Calculations on CuO₅Si₂ (No. 12) with r2SCAN+U+rVV10 yield a calculated band gap of 2.48 eV.
With r2SCAN+U, we obtain for ludwigite-type B₂Ni₅O₁₀Sn (No. 62) a largest altermagnetic band splitting of 0.05 eV, a mean altermagnetic band splitting of 0.006 eV and an energy of the lowest non-altermagnetic order relative to the lowest altermagnetic order of 0.6 meV per magnetic atom.
With DFT (r2SCAN), we obtain for LaCuO2 (P4/mmm) a volume per atom of 13.4 Å^3/atom. In experiments on LaCuO2 (R-3m), the volume is 18.10 Å³/atom (diffraction).
Calculations on Ag₂AlBO₄ (No. 111) with DFT (r2SCAN) yield a volume per atom of 10.8 Å^3/atom.
With r2SCAN+rVV10, we obtain for NiTe₅Ti₂ (No. 166) (remark: the magnetic order is undecided) a magnetic moment of 0.01 μB/atom.
With r2SCAN+rVV10, we obtain for spinel FeO₄V₂(103) surface (remark: may be polar) a surface energy per unit area of 1.73 J m-2.
Calculations on copper(II) iodide (CuI₂) (No. 137) with r2SCAN+rVV10 yield a magnetic moment of 0.00 μB/atom.
With DFT (r2SCAN), we obtain for the (103) surface of Co3Ga (P4/mmm) a work function of 4.59 eV.